crystal; symmetry; system; observed; theory; remark; result
Y₃NiZn₂Al₃; P6̄2m; uniaxially strained by +2% along [0001], zero transverse strain; -; vdW-DF3-opt1; -; "density of states within about 0.2 eV of the Fermi level 0.727 states/eV per atom; energy relative to the unstrained cell 2.006 meV/atom; uniaxial stress, positive in tension 2.042 GPa"
Mo₂Co₅NiAl₄; I4/mmm; -; -; EAM (force field); "doubtful: it relaxed to a cell whose proportions differ from the given one's by over 8%; without LO-TO splitting"; highest zone-center phonon frequency 306 cm⁻¹
H2Cd2O3; P-3m1; -; -; GW (G0W0 from r²SCAN); -; calculated smallest direct gap 2.075 eV
ZrIrSi; P6̄2m; -; -; HSE06 hybrid DFT; -; density of states within about 0.2 eV of the Fermi level 0.326 states/eV per atom
CrPd₂; Cmcm; -; -; SOGGA; not the ground state; "density of states within about 0.2 eV of the Fermi level 1.432 states/eV per atom; spin polarisation near the Fermi level 57.70 %; largest spin moment on one atom 2.940 μB"
K₂PdHg₂Cl₈; C2/m; -; -; SCAN+rVV10; doubtful; mean electron effective mass 1.62 electron masses
Ca₃P₂; P6₃/mmc; -; -; HSE06 hybrid DFT; -; "onset of strong absorption (10 per μm) 2.965 eV; reflectance at 589 nm 19.90 %; refractive index at 589 nm 2.611; extinction coefficient at 589 nm 0.000; refractive index at 193 nm 1.704; extinction coefficient at 193 nm 1.670"
C12H4F4Cl2Se2; P-1; -0.5% uniaxial strain along [010]; -; r²SCAN+D3(BJ); doubtful; hole mass (harmonic mean over directions) 1.031 m_e
PbZn₄Te₅; R3̄m; at a pressure of 1 GPa; -; r2SCAN meta-GGA; -; volume 25.0 Å³ per atom
β-TeO2; Pbca; -1.6% uniaxial strain along [001]; unstrained TeO2 (Pbca): volume = 15.36 Å³/atom (diffraction); HSE06+D3; -; volume 15.6 Å³ per atom
Ta2Mo2CN3; P3m1; +0.5% uniaxial strain along [0001]; -; r2SCAN meta-GGA; -; "lattice constant a 2.906 Å; lattice constant c 11.59 Å; density 11.90 g/cm³; mean distance to the nearest neighbour 2.199 Å; shortest distance from C to its first shell of neighbours 2.177 Å; longest distance from C to its first shell of neighbours 2.241 Å"
CoPtAg₂Al₄; P4mm; -; -; DFT (PBEsol); without LO-TO splitting; highest zone-center phonon frequency 375 cm⁻¹
ZrTiMn₂Cu₈Ga₄; I4/mmm; -; -; r2SCAN meta-GGA; -; "density of states within about 0.4 eV of the Fermi level 0.325 states/eV per atom; spin polarisation near the Fermi level 12.17 %; largest spin moment on one atom 3.943 μB"
Y₂TaNbSi₂; P4̄m2; -; -; HSE03; without LO-TO splitting; highest zone-center phonon frequency 318 cm⁻¹
Gd2S3-type Y₂O₃; -; -; Y2O3 (cubic, Ia-3): density = 5 g/cm³ (theoretical density, X-ray and pycnometer); HSE06 hybrid DFT; -; "lattice constant a 5.951 Å; lattice constant b 3.305 Å; lattice constant c 12.93 Å; density 5.899 g/cm³; mean distance to the nearest neighbour 2.257 Å; shortest distance from O to its first shell of neighbours 2.213 Å"
InAl3P3As; P3m1; -; -; HSE06 hybrid DFT; -; calculated band gap 2.13 eV
MoCu₃Al₆; P3m1; -; -; SevenNet-0 (machine-learned potential); -; "shear modulus (Hill average) 9.06 GPa; Young's modulus (Hill average) 26.36 GPa; elastic constant C11 103.9 GPa; elastic constant C12 97.87 GPa; elastic constant C13 82.27 GPa; elastic constant C33 162.3 GPa"
Pb3Sn2CdS6; C2/m; -; -; PET-OMAD-S (machine-learned potential); -; "shear modulus (Hill average) 24.15 GPa; Young's modulus (Hill average) 63.31 GPa; Poisson's ratio (Hill average) 0.311; longitudinal speed of sound in a polycrystal 3.617 km/s; transverse speed of sound in a polycrystal 1.896 km/s; elastic Debye temperature 219.0 K"
La5SbBi4; I4/m; +2% uniaxial strain along [001]; -; HSE06 hybrid DFT; -; calculated band gap 0.00 eV
LiHfRhSn; F4̄3m; -; -; DFT (PBEsol); -; calculated band gap 1.40 eV
NbMoS4; -; sheet; -; DFT (PBEsol); -; work function 6.04 eV
Mo₃Rh; Pm3̄n; under biaxial strain of -0.75% in the (110) plane; -; DFT (PBEsol); -; volume 14.8 Å³ per atom
W₂Fe₃As; P6₃/mmc; ↑↑ spin arrangement; -; DFT (PBEsol); -; "density of states within about 0.4 eV of the Fermi level 1.182 states/eV per atom; spin polarisation near the Fermi level -35.14 %; largest spin moment on one atom 1.114 μB"
AuCu₂Al; P4/mmm; -; -; EAM (force field); -; "elastic constant C44 52.45 GPa; Poisson's ratio (Hill average) 0.364; longitudinal speed of sound in a polycrystal 3.981 km/s; transverse speed of sound in a polycrystal 1.843 km/s; elastic Debye temperature 253.2 K"
Ga6N4PAs; P3m1; -; -; SevenNet-0 (machine-learned potential); doubtful: it relaxed to a cell whose proportions differ from the given one's by over 8%; lowest optical phonon at the zone centre (negative if imaginary) 39.98 cm⁻¹
CeAu2Ga2; I4/mmm; on the lattice of CeAu2Si2; -; OFR2; -; calculated band gap 0.00 eV
C36H30Te6; P-1; -; -; MGGAC; -; hole mass (harmonic mean over directions) 1.880 m_e
Cr2Co3Sn2; R3m; -1% biaxial strain in the (0001) plane; -; DFT (PBEsol); -; "density of states within about 0.2 eV of the Fermi level 1.043 states/eV per atom; spin polarisation near the Fermi level 92.99 %; largest spin moment on one atom 2.449 μB; energy relative to the unstrained cell 2.988 meV/atom; mean in-plane stress, positive in tension -3.337 GPa"
GaBN2; Aem2; -; -; rev-vdW-DF2; -; formation energy -0.68 eV per atom
CuAlSnSe₄; I4̄; -; -; mBJ; -; median energy of the optical transitions 5.050 eV
ZrCrIr6; P4/mmm; on the lattice of VCrIr6; -; r2SCAN meta-GGA; doubtful; orbital moment of the most magnetic element 0.011 μB
InAl3P2As2; R3m; -; -; GAM; -; calculated smallest direct gap 1.768 eV